Calculated properties

Cs2I5V in Fmm2, #42 | r2SCAN+U+rVV10 | average volume per atom 47.0 Å3/atom
Ga2NiTb in Cmcm, #63 | r²SCAN | average volume per atom 17.2 Å3/atom
GaInOY4 in Cmcm, #63 | r²SCAN | average volume per atom 24.2 Å3/atom
Cm(H2PO2)3·H2O in P-1, #2 | r2SCAN+rVV10 | average volume per atom 10.9 Å3/atom
Ag5AsPd6 in Immm, #71 | r²SCAN | average volume per atom 16.0 Å3/atom
Ce2HfSe5 in Pnma, #62 | r²SCAN | average volume per atom 24.7 Å3/atom
RaAl2O4 in P6322 | r²SCAN | average volume per atom 15.4 Å3/atom
BrClCr2S2 in Pmm2, #25 | r2SCAN+rVV10 | average volume per atom 21.1 Å3/atom
Sr2Mg12Sn7 in P-3 | r²SCAN | average volume per atom 25.8 Å3/atom
BiCa3P in Pm-3m, #221 | r2SCAN+rVV10 | average volume per atom 31.2 Å3/atom
Sc3Zr in P-6m2, #187 | r²SCAN | average volume per atom 24.5 Å3/atom
Ag5Cl2S4V in Amm2, #38 | r²SCAN | average volume per atom 21.7 Å3/atom
Ni5PSc in P4/mmm, #123 | r²SCAN | average volume per atom 12.0 Å3/atom
Fe2Pd9Te in P4/mmm, #123 | r²SCAN | average volume per atom 15.2 Å3/atom
K3Sr2TaO6 in C2/m | r²SCAN | average volume per atom 16.4 Å3/atom
Ga2Th in I41/amd, #141 | r²SCAN | average volume per atom 22.2 Å3/atom [experimental value: volume = 22.10 Å³/atom (diffraction)]
Ta3Mo5 in R-3m | r²SCAN | average volume per atom 16.4 Å3/atom
AlTiV2 in P4/mmm, #123 | r²SCAN | average volume per atom 15.1 Å3/atom
FeHfSi2Zr in C2/m, #12 | r²SCAN | average volume per atom 16.0 Å3/atom
In5ICl4 in C2/m | r2SCAN+rVV10 | average volume per atom 30.5 Å3/atom
Fe2H6HfTh in R-3m, #166 | r²SCAN | average volume per atom 9.1 Å3/atom
CsUO3Br in P21/m | r2SCAN+rVV10 | average volume per atom 23.4 Å3/atom
GaPd6Zr in P4/mmm, #123 | r²SCAN | average volume per atom 15.3 Å3/atom
CrMnPt14 in P4/mmm | r²SCAN | average volume per atom 15.1 Å3/atom